Simulation summary

| Crystal | Symmetry | System | Theory | Remark | Magnetic moment per atom [Bohr magnetons per atom] | observed |
|---|---|---|---|---|---|---|
| Mn2RhCo | Fm-3m | - | rSCAN | - | 2.09 | - |
| Mo<sub>2</sub>Co<sub>3</sub>Pt<sub>3</sub> | P-4m2, no. 115 | - | DFT (PBEsol) | - | 0.32 | - |
| VAsBr | - | 2D sheet | DFT-LDA | - | 0.20 | - |
| Fe<sub>2</sub>CoNi | P4/mmm, no. 123 | - | DFT (PBEsol) | - | 1.82 | - |
| FeCo<sub>2</sub>Ni | P3m1, no. 156 | - | DFT (r2SCAN) | - | 1.73 | - |
| VCrS<sub>4</sub> | I-4, no. 82 | superlattice, 1/1 stacking | DFT (PBE) | - | 0.50 | - |
| Sn<sub>2</sub>ZrRuO<sub>6</sub> | R3m, no. 160 | - | DFT (PBEsol) | - | 0.20 | - |
| IrPt<sub>2</sub>Cu<sub>3</sub> | P3m1, no. 156 | - | AM05 | - | 0.08 | - |
| Fe2PdPtNi4 | Pmm2 | 1 + 1 superlattice | AM05 | - | 1.17 | - |
| CrPCl | - | 2D sheet | rev-vdW-DF2 | - | 0.67 | - |
| Pd<sub>2</sub>Fe<sub>2</sub>CoPtNi<sub>2</sub> | Pmmm, no. 47 | superlattice, 2/2 stacking | revPBE | - | 1.30 | - |
| Ti2CoRuPt2Cu2 | Pmmm | m/n superlattice, m = 1, n = 1 | MS2 | - | 0.09 | - |
| CuCo<sub>2</sub>Ge<sub>2</sub> | Pmma, no. 51 | - | DFT (PBE) | - | 0.11 | - |
| MnCrNi<sub>2</sub>As<sub>2</sub> | Pm, no. 6 | superlattice, 2/2 stacking | DFT (PBE) | - | 0.78 | - |
| Cd<sub>2</sub>MnNiO<sub>4</sub> | P3m1, no. 156 | superlattice, 1/1 stacking | optB88-vdW | not the ground state | 0.84 | - |
| NiFe | P-6m2, no. 187 | - | WC | - | 1.57 | NiFe (alloy, Fm-3m): saturation moment per atom = 1.64 μB (magnetic induction) |
| CdMnS<sub>2</sub> | P3m1, no. 156 | - | AM05 | - | 1.25 | - |
| Fe2NiPtB4 | Pm | 2 + 2 superlattice | DFT (PBE) | - | 0.06 | - |
| CrPI | - | 2D sheet, two stacked monolayers, same orientation, phosphorus over hollow sites | rev-vdW-DF2 | - | 0.67 | - |
| MnFeCo | I4mm, no. 107 | - | DFT-LDA | - | 1.82 | - |
| PtIrCo | P3m1 | - | DFT (r2SCAN) | not the ground state | 0.91 | - |
| CoRhNi<sub>2</sub>Cu<sub>2</sub> | Pmm2, no. 25 | superlattice, 2/2 stacking | DFT (PBE) | - | 0.60 | - |
| Li<sub>2</sub>FeO<sub>2</sub> | P-3m1, no. 164 | - | r2SCAN+rVV10 | - | 0.80 | - |
| L21 Co<sub>2</sub>FeSi | - | - | DFT (r2SCAN) | - | 1.50 | saturation moment per atom = 1.45 μB (polycrystal, 4.2 K, SQUID magnetometry) |
| Fe<sub>4</sub>Co<sub>2</sub>AgAu | Pmmm, no. 47 | superlattice, 1/1 stacking | DFT (PBE) | - | 1.76 | - |
| CrFeCN | P3m1, no. 156 | superlattice, 1/1 stacking | BLYP | - | 0.60 | - |
| HfVO<sub>4</sub> | I-4m2, no. 119 | - | PBE+U | - | 0.17 | - |
| CrNF | Cmmm, no. 65 | - | MS2 | - | 0.67 | - |
| FeBr<sub>2</sub> (ferrous bromide) | - | 2D sheet, untwisted bilayer, Br over a subsurface Br site of the other layer | rev-vdW-DF2 | - | 1.33 | - |
| MoVS2TeSe | P3m1 | 2 + 2 superlattice | LAK | - | 0.16 | - |
| Mn2Fe2CoNi | P4mm | 1 + 1 superlattice | DFT-LDA | - | 1.63 | - |
| VS<sub>2</sub> (vanadium disulfide) | - | 2D sheet, bilayer, parallel stacking, S over S | DFT (PBEsol) | - | 0.19 | - |